crystal; space group; case; theory; result; lab value
InP (indium monophosphide); -; -; vdW-DF2; K_0 47 GPa; bulk modulus = 72.9 GPa
rutile magnesium difluoride; -; -; r²SCAN+D4; formation energy from the elements -3.9 eV atom⁻¹; formation enthalpy = -263.5 kcal/mol (single crystal, 298 K)
orthorhombic BaV2O6·H2O; P212121, #19; -; r²SCAN+rVV10; volume per atom 13 Å^3/atom; -
Zn2Mo3O8; P63mc; on the r2SCAN+U structure; QSGW; calculated band gap 3.5 eV; band gap = 1.9 eV
orthorhombic CrSb2 (chromium diantimonide); Pnnm, #58; -; HSE; formation energy from the elements -0.1 eV atom⁻¹; -
rock-salt lanthanum monoselenide; -; -; AM05; volume per atom 27 Å^3/atom; volume = 27.82 Å³/atom (diffraction)
defect stannite HgIn2Te4; -; -; GGA-PBEsol; calculated minimum vertical gap between the valence and conduction bands 0.37 eV; band gap = 0.9 eV (defect stannite, single crystal, 300 K, direct, E perpendicular to c, electroreflectance)
B1 strontium monoselenide; -; -; HSEsol; "isotropic shear modulus 30.6 GPa; orientation-averaged Young's modulus 75.5 GPa; isotropic Poisson's ratio 0.232; elastic constant C11 109 GPa; elastic constant C12 15.6 GPa; elastic constant C13 15.6 GPa"; -
B1 lithium chloride; -; -; revPBE+D3; "isotropic shear modulus 28.5 GPa; orientation-averaged Young's modulus 68.6 GPa; isotropic Poisson's ratio 0.201; elastic constant C11 75.3 GPa; elastic constant C12 19.8 GPa; elastic constant C13 19.8 GPa"; shear modulus = 19.26 GPa (rock salt, 295 K, Hill average of single-crystal constants, ultrasonic pulse), Young's modulus = 47.97 GPa (NaCl structure, polycrystal, 298 K, Voigt-Reuss-Hill average of single-crystal constants, from single-crystal elastic constants), Poisson's ratio = 0.245 (298 K), C11 = 49.27 GPa (single crystal, 295 K), C12 = 22.6 GPa (rock salt, single crystal)
rock-salt ZrC; Fm-3m; -; HSEsol; volume per atom 13 Å^3/atom; volume = 12.98 Å³/atom (298 K, diffraction)
trigonal CaMg2Bi2; P-3m1, #164; at the r2SCAN+rVV10 geometry; HSE06 with spin-orbit coupling; calculated minimum vertical gap between the valence and conduction bands 0.51 eV; -
orthorhombic LuNi; Pnma, #62; -; r²SCAN0; formation energy from the elements -0.3 eV atom⁻¹; formation enthalpy = -94.59 kJ/mol (powder, high-temperature direct synthesis calorimetry)
BeTe; F-43m; -; rev-vdW-DF2; volume per atom 23 Å^3/atom; -
fcc Ir; Fm-3m; -; r²SCANh; volume per atom 14 Å^3/atom; volume = 14.15 Å³/atom (diffraction)
gamma-Ni31Si12; -; -; r²SCANh; formation energy from the elements -0.5 eV atom⁻¹; formation enthalpy = -1850 kJ/mol
monoclinic Mg7Si4O14(OH)2; C2, #5; -; HSE; calculated band gap 6.4 eV; -